Simulation summary

compound	symmetry	system	functional	remark	computed bandgap energy [eV]	lab value
Na2S (sodium sulfide)	P63/mmc	-	HSE06 hybrid DFT	-	2.66	-
beta-Si3N4	P63/m	started as P63	r²SCAN+D3(BJ)	-	5.02	Si3N4 (amorphous): band gap = 5.0 eV (stoichiometric)
AlN (aluminum nitride)	-	at 6 GPa	GW (G0W0 from PBEsol)	-	5.88	AlN (P63mc) at ambient pressure: band gap = 6.3 eV (direct)
PbGeTi2O6	I4mm	biaxially strained by -3% in the (001) plane, cell otherwise fixed	DFT (PBE)	-	1.67	-
LiAsO3 (lithium metaarsenate)	R3m	-	PBE0@PBE	-	3.15	-
PdNiSi	P3m1	-	AM05+SOC	-	0.00	-
YGa2N3	P3m1	-	HSE06@PBE	-	2.24	-
Cs2HgBr4	P21	on the lattice of Cs2HgI4	r2SCAN meta-GGA	-	3.28	-
TiSe2O6	P21/c	biaxially strained by +3% in the (100) plane, cell otherwise fixed	DFT (PBEsol)	-	2.35	-
VCr3Si4	R3	+1.6% biaxial strain parallel to (0001)	DFT-LDA	-	0.00	-
CaVO3	Pm-3m	in the unit cell of CaSnO3	DFT (PBE)	-	0.00	-
In2GaAlN4	Aem2	-	B3LYP	-	2.48	-
AlB5N3P3	P3m1	-	DFT-LDA	-	0.00	-
3C-silicon carbide	-	at 2 GPa	GW (G0W0 from PBEsol)	-	2.23	SiC (cubic 3C zincblende, F-43m) at ambient pressure: band gap = 2.4 eV
fresnoite (Ba2TiSi2O8)	-	-	HSE06 hybrid DFT	-	5.98	-
Mg4Se3Te	P3m1	-	HSE06@PBE	-	2.47	-
InAlCO	P3m1	-1.2% biaxial strain parallel to (0001)	PBE+D3	-	0.00	-
NaVOH3	P-1	in the unit cell of NaNbOH3	r2SCAN meta-GGA	-	0.00	-
rock-salt CaS	Fm-3m	-	DFT (PBEsol)	-	2.31	band gap = 4.43 eV (NaCl type, single crystal, 2 K, indirect, X conduction band to Γ valence band)
Cs2CdSeSO6	R-3m	R-3m ordering, 0% unlike pairs	PBE0	-	5.41	-
AuPbO2	P63/mmc	-1.6% [0001] uniaxial strain	DFT (PBE)	-	0.00	-
Hf5Co4Ni	P4/mmm	-	DFT (PBEsol)	-	0.00	-
ZrSiC2	Cm	-	HSE06 hybrid DFT	-	1.01	-
MgZn3O4	P3m1	+2% uniaxial strain along [0001]	GW (G0W0 from PBE)	-	2.46	Mg0.25Zn0.75O (alloy, wurtzite, P63mc): band gap = 3.8 eV (film, 300 K, optical absorption)
Mg2STe	P-4m2	-	HSE06@PBE	-	2.41	-
AlBN2	C2/m	-	rev-vdW-DF2	-	2.95	-
W2VN3	Immm	-	DFT (PBEsol)	not the ground state	0.00	-
Pb2TiSnO6	P4mm	-	B3LYP	-	3.27	-
Sn3SO6	Cmcm	-	HSE06@PBE	-	3.44	-
Ta5NbN6	P-6	-	DFT (PBEsol)	-	0.00	-
Mg3ZnO4	Pm-3m	-	PBE0	-	5.13	-
LaAl2B	P6222	-	DFT (PBE)	-	0.00	-